compound	symmetry	case	lab value	method	remark	result
KEuGeS4	P21, monoclinic	-	-	AM05	the same as without the splitting, since it is a metal in AM05	ω_max(Γ) with LO-TO splitting 399 1/cm
2H-tungsten(IV) selenide	P63/mmc, hexagonal	-	-	r²SCAN	the highest polar mode's	zone-center transverse-optic mode frequency ω_TO 307 1/cm
cementite (Fe3C)	Pnma	-	saturation moment per atom 1.2 μB (cementite, 291 K, average per Fe atom at 18 C)	optB86b-vdW	-	magnetic moment per atom 1.34 μB/atom
tetragonal barium dioxide	I4/mmm, tetragonal	-	volume 16.33 Å³/atom (diffraction)	PBE0	-	volume 16.5 A^3/atom
rubidium metaborate	R-3c, rhombohedral	-	volume 16.12 Å³/atom (293 K, diffraction)	PBEsol	-	volume 16.0 A^3/atom
monoclinic lanthanum dititanate	-	-	static permittivity 46 (perovskite layer, ceramic, 298 K, textured, free permittivity, approximate)	PBEsol	-	static k value 58.0
tetragonal zircon BiVO4	I41/amd	-	BiVO4 (C2/c): bulk modulus 150 GPa	rev-vdW-DF2	-	K_0 118 GPa
wittichenite BiCu3S3	-	-	-	revPBE	the highest of several in any direction	longitudinal-optical (LO) phonon frequency at the Brillouin zone center 314 1/cm
half-Heusler LaPdBi	-	-	-	revTPSS	-	second-order elastic constant C33 141 GPa; second-order elastic constant C44 30.6 GPa; second-order elastic constant C66 30.6 GPa
2H-MoSe2	P63/mmc	-	bulk modulus 45.7 GPa (2H, high-pressure X-ray diffraction)	r2SCANh	-	K_0 36 GPa
cristobalite-type boron orthophosphate	-	on the r2SCAN structure	-	LAK	-	theoretical E_g 8.18 eV
tetraberyllium boride	P4/nmm, tetragonal	-	bulk modulus 132 GPa (ceramic, contains BeO and BeB2 impurities and some porosity)	PBEsol, Reuss's bound at 300 K, on the crystal relaxed again in that	-	K_0 132 GPa